Calculated properties

With EAM (force field), we obtain for the (0 1 0) surface of WMo₂ in #65 (19.8 Å film) a surface energy per unit area of 2.46 J m⁻².
Calculations on IrPt in #166 with DFT-r2SCAN yield a near-Fermi-level density of states (DOS, window half-width ≈ 0.4 eV) of 1.259 states/eV per atom.
Calculations on the (112̄0) surface of Cs₂NaBr₃ in #164 (9.5 Å film) with HSE06@PBE yield a theoretical minimum vertical band gap of 4.975 eV.
With DFT-r2SCAN, we obtain for a free-standing 2D crystal of SnPtSe₂S₂ an average nearest-neighbour interatomic distance of 2.468 Å, a vertical distance between the top and bottom atoms of 2.876 Å, a lattice constant a of 3.692 Å, a length of lattice vector b of 6.379 Å, an average distance from Se to its 3 nearest neighbors of 2.571 Å and an average distance from S to its 3 nearest neighbors of 2.523 Å.
Calculations on the Fe_Cu defect (site 2 of 2) in MgCu₂ in #166 (under -1.5% of biaxial strain in the (111) plane, 25% Fe) with DFT-PBEsol yield a lattice constant a of 4.835 Å, a cell parameter along the c axis of 12.16 Å, an average distance from the dopant site to its 6 nearest neighbors of 2.461 Å and a volume change per atom of 0.025 %.
With DFT-PBEsol, we obtain for a free-standing 2D crystal of Mo₂SSe₃ in #31 (2 layers) a theoretical band-gap energy of 1.04 eV.
With DFT-PBE, we obtain for the As_Al× defect (site 2 of 2) in Al₂BAs₃ in #156 (24-atom cell) (remark: doubtful) a total spin magnetic moment of the cell of 0.215 Bohr magnetons and a maximum local spin moment of 0.025 Bohr magnetons.
Calculations on Hf₃Zr₂S₁₀ in #12 with PBE+D3(BJ) yield a harmonic average of the effective mass of holes over crystal directions of 0.641 m_e.
Calculations on the (112̄0) surface of GaAl₄P₄As in #160 (3.9 Å film) with SCAN (remark: doubtful: it includes the strain energy of another functional's geometry) yield a surface energy per unit area of 0.78 J m⁻².
With DFT-PBEsol, we obtain for a neutral Ga vacancy (site 1 of 2) in In2Ga2AlP5 in Cm (30-atom cell) a mean radial shift ⟨Δr⟩ of the defect's first neighbours (negative if inward) of -0.237 Å and a maximum displacement of a host atom from its unrelaxed position of 0.696 Å.
Calculations on VWN₂ in #44 with MACE-MPA-0 (machine-learned potential) yield a bulk elastic modulus of 335 GPa.
Calculations on a neutral Si vacancy (next to 1 Ge and 3 Si) in GeSi3 in Amm2 (under +0.75% of biaxial strain in the (11-20) plane, 32-atom cell, Si-rich) with DFT-PBE (remark: doubtful: it includes the strain energy of another functional's geometry) yield a formation energy E_f of 2.43 eV.
Calculations on CuGaS₂ in #31 with DFT (LDA) yield a near-Fermi-level density of states (DOS, window half-width ≈ 0.4 eV) of 0.042 states/eV per atom.
Calculations on Pd4Co2Si3 in Amm2 with DFT-PBEsol yield a ΔHf of -0.62 eV atom⁻¹.
With DFT-PBE, we obtain for HfZrSi₂O₈ in #119 an energy relative to the composition-weighted average of ZrSiO₄ and HfSiO₄ in their I41/amd forms of 0.151 meV per atom.
Calculations on δ-WN in #187 with vdW-DF-C09 yield a near-Fermi-level density of states (DOS, window half-width ≈ 0.2 eV) of 0.502 states/eV per atom and a ⟨vF⟩ of 7.244 10⁵ m/s.
With DFT-PBEsol, we obtain for WCoMo₂ in #12 a near-Fermi-level density of states (DOS, window half-width ≈ 0.4 eV) of 0.987 states/eV per atom.
Calculations on the (010) surface of Si2CGe in Cm (6.9 Å film) with DFT-PBE yield a surface energy per unit area of 0.99 J m⁻².
With B3LYP, we obtain for Sn substituting for Al (next to 3 As and 1 P) in Al3PAs2 in P3m1 (8.33% Sn) (remark: doubtful) a total spin magnetic moment of the cell of 0.500 Bohr magnetons and a maximum local spin moment of 0.017 Bohr magnetons.
With DFT (LDA), we obtain for the Fe_Ga defect (next to 1 As and 3 Sb) in InGa₂SbAs₂ in #156 (1 in 8) a near-Fermi-level density of states (DOS, window half-width ≈ 0.4 eV) of 0.260 states/eV per atom, a spin polarization ratio near the Fermi energy of -18.57 % and a maximum local spin moment of 1.683 Bohr magnetons.
With DFT-PBEsol, we obtain for the (1 0 0) surface of InGa₂As₃ in #44 (6.1 Å film) an average nearest-neighbour interatomic distance of 2.486 Å, a film thickness t from the outermost nuclear positions of 4.728 Å and a shortest interatomic distance of 2.438 Å.
Calculations on the (1 0 0) surface of D0a TaNi₃ (6.4 Å film) with DFT-r2SCAN (remark: doubtful: it includes the strain energy of another functional's geometry) yield a surface energy per unit area of 2.46 J m⁻².
Calculations on cubic SrTiO₃ with DFT-PBEsol yield a lattice constant a of 3.896 Å, a D_calc of 5.153 g/cm^3, an average nearest-neighbour interatomic distance of 2.109 Å and an average distance from Sr to its 12 nearest neighbors of 2.755 Å. Experimentally, SrTiO3 (Pm-3m) has a = 3.899 Å (diffraction) and a density of 5.13 g/cm³ (synthetic).
With PET-OMat-S (machine-learned potential), we obtain for Si₃GeSn₂ in #44 a softest optical mode frequency at q = 0 (negative if unstable) of 53.81 cm⁻¹.
Calculations on Li₂Ga₂AlSn in #8 with PET-OMat-S (machine-learned potential) yield a bulk elastic modulus of 43 GPa.
With DFT (LDA), we obtain for a free-standing 2D crystal of W₃S₅Se in #8 (1 layer) (remark: doubtful) an electron affinity (EA) of 3.80 eV.
Calculations on the Zn_Tl defect (next to 3 Se and 1 Tl) in Tl₂Ga₂Se₃Te in #156 (1 in 8) with PBE+D3+U yield a theoretical energy gap between occupied and unoccupied states of 0.000 eV.
With WC, we obtain for the (112̄0) surface of MgZnTe₂ in #156 (6.6 Å film) an IP of 5.62 eV.
With DFT (LDA), we obtain for SnPbGe₂Se₄ in #6 a bulk elastic modulus of 41 GPa.
Calculations on CdZnTi2O6 in R3 with DFT-PBEsol yield a lattice constant a of 5.164 Å and a cell parameter along the c axis of 14.26 Å.
Calculations on Hf₃Zr₃C₂N₄ in #38 with WC (remark: doubtful: it includes the strain energy of another functional's geometry) yield an energy relative to the composition-weighted average of Zr₃CN₂ and Hf₃CN₂ in their I4/mmm forms of 0.169 meV per atom.
Calculations on LaSbTe in #129 with DFT-PBE yield an average volume per atom of 31.4 Å^3/atom.